Crystal; Space group; System; Method; Remark; Result; experiment
NbMoN2; Pmm2, no. 25; (001) biaxial strain, ε = -2.4%; PET-OMat-S (machine-learned potential); -; mean atomic volume 10.3 A^3/atom; -
monoclinic hafnium oxide; P21/c, no. 14; uniaxial ε_[010] = +3%, ε⊥ = 0; PBE; -; electron band mass 1.28 m₀; -
RuMoGe2Si2; Amm2, no. 38; -; PBE; -; DOS near EF (about ±0.2 eV) 0.556 states/eV per atom; -
Ba2PCl; R-3m; -0.8% uniaxial strain along [11-20]; PBEsol; -; "c-axis length 22.41 Å; ρ 4.186 g/cm^3; ⟨dNN⟩ 3.182 Å; shortest Ba–X distance (X in the first shell) 3.130 Å; maximum first-shell Ba–neighbour separation r_max 3.349 Å; average lateral strain 0.260 %"; "unstrained Ba2PCl (R-3m): a = 4.631, c = 22.71 Å (diffraction); unstrained Ba2PCl (anti-α-NaFeO2 type, R-3m): density = 4.01 g/cm³"
KBiTe2; R-3m, no. 166; biaxially strained by +1.6% in the (0001) plane, cell otherwise fixed; PBE; -; "⟨dNN⟩ 3.312 Å; shortest Bi–X distance (X in the first shell) 3.208 Å; maximum first-shell Bi–neighbour separation r_max 3.208 Å"; -
YGa3O6; R3; -3% biaxial strain in the (0001) plane, other dimensions held; r2SCAN+D3(BJ)-ATM; -; "elastic strain energy 33.11 meV atom⁻¹; average in-plane stress (tensile positive) -17.91 GPa"; -
ordered Ta0.5Nb0.5SbO5; Pm, no. 6; -; PET-OMAD-S (machine-learned potential); -; lowest q = 0 optical phonon frequency ν_opt (minus sign if imaginary) -74.52 cm-1; -
Zn2SeTe; P-4m2; -; PBEsol; -; "lattice constant a 4.146 Å; c-axis length 5.834 Å; ρ 5.587 g/cm^3; ⟨dNN⟩ 2.504 Å; shortest Te–X distance (X in the first shell) 2.600 Å; maximum first-shell Te–neighbour separation r_max 2.600 Å"; -
ordered W0.5Mo0.5N; Pmm2, no. 25; +1.5% uniaxial strain parallel to [100]; PET-OMAD-S (machine-learned potential); -; "elastic strain energy 2.311 meV atom⁻¹; axial stress under uniaxial loading (tensile positive) 5.063 GPa"; -
Ta3Ge5; P4/mmm, no. 123; -; LDA; -; DOS near EF (about ±0.2 eV) 0.808 states/eV per atom; -
K3PBr6; Fm-3m, no. 225; -; vdW-DF-cx; -; enthalpy of formation -1.56 eV per atom; -
ordered Ir2In0.5Al0.5B2; C2/m, no. 12; -; PET-MAD-S 1.6 (machine-learned potential); doubtful: it relaxed to a cell whose proportions differ from the given one's by over 8%; "G_Hill 78.20 GPa; VRH Young's modulus 205.8 GPa"; -
Pb3As2O8; C2, no. 5; -; PBEsol; -; mean atomic volume 15.2 A^3/atom; Pb3As2O8 (P21/c): volume = 15.04 Å³/atom (diffraction)
ordered Sn0.5Si0.5C; P-4m2, no. 115; +0.8% uniaxial strain parallel to [100]; HSE06; -; calculated E_gap 1.98 eV; -
ordered HgCaAs0.5Sb0.5; P4mm, no. 99; -; HSE06; -; calculated E_gap 0.00 eV; -
NaHZnP2O7; P-1, no. 2; -1.5% uniaxial strain parallel to [100]; PBE; -; mean atomic volume 11.3 A^3/atom; unstrained NaHZnP2O7 (P-1): volume = 10.75 Å³/atom (diffraction)
RuCoPdSi6; Imm2, no. 44; -; PBEsol; -; enthalpy of formation -0.43 eV per atom; -
Fe3CoPt4; C2/m; -; PBE; -; "DOS near EF (about ±0.2 eV) 0.644 states/eV per atom; spin polarisation in the vicinity of the Fermi level -40.24 %; largest local spin magnetic moment μ_spin 3.022 μ_B"; -
ordered W0.5Mo0.5Te2; -; ultrathin sheet, biaxially strained in plane by -0.8%; PBE; -; "harmonic mean of the directional hole effective masses 0.545 m₀; elastic strain energy 1.582 meV atom⁻¹; mean in-plane stress (σxx + σyy)/2 (negative in compression) -0.851 N/m"; -
Pb2ZnSe2Te; Immm, no. 71; -; PBE; doubtful; DOS near EF (about ±0.2 eV) 0.094 states/eV per atom; -
La2AuAs3Si3; Amm2, no. 38; under 1 GPa pressure; vdW-DF-C09; -; DOS near EF (about ±0.2 eV) 0.433 states/eV per atom; -
AgTlTeO3; Iba2; +3.38% shear strain between [100] and [010]; r2SCAN; -; electron band mass 0.58 m₀; -
Na4BrCl3; Pm-3m; +4.5% biaxial strain in the (001) plane, other dimensions held; r2SCAN+D3(BJ); -; calculated E_gap 5.45 eV; -
InBSb2; P3m1, no. 156; (11-20) biaxial strain, ε = -1.6%; MACE-MPA-0 (machine-learned potential); -; mean atomic volume 25.9 A^3/atom; -
NaBeSb; P63/mmc, no. 194; -; HSE06@PBE; -; calculated E_gap 1.48 eV; -
ordered PbZr0.5Ti0.5O3; Fm-3m, no. 225; under 2.5 GPa pressure; PBEsol; -; H − H(P4/mmm) -21.45 meV atom⁻¹; -
tin selenide; -; ultrathin sheet, in the unit cell of GeSe; PBEsol; -; ionization energy 4.09 eV; -
CuNiF4; Cmmm, no. 65; -3% uniaxial strain parallel to [100]; PBE; doubtful; "lattice constant a 6.453 Å; unit-cell edge length b 6.797 Å; c-axis length 3.159 Å; ρ 4.751 g/cm^3; ⟨dNN⟩ 1.991 Å; shortest F–X distance (X in the first shell) 1.947 Å"; -
cubic perovskite PbSnO3; Pm-3m; -; PBEsol; -; mean atomic volume 13.5 A^3/atom; PbSnO3 (Fd-3m): volume = 15.39 Å³/atom (diffraction)
CuGaSTe; R3m; -2% uniaxial strain along [0001]; PBEsol; doubtful: the gap is so narrow that the bands may be crossed or inverted; calculated E_gap 0.12 eV; -
PbSi3C2Ge2; Cmm2, no. 35; under 5 GPa pressure; PBE; -; DOS near EF (about ±0.2 eV) 0.241 states/eV per atom; -
Ge5HfN8; I-4, no. 82; -; rev-vdW-DF2; -; enthalpy of formation -0.30 eV per atom; -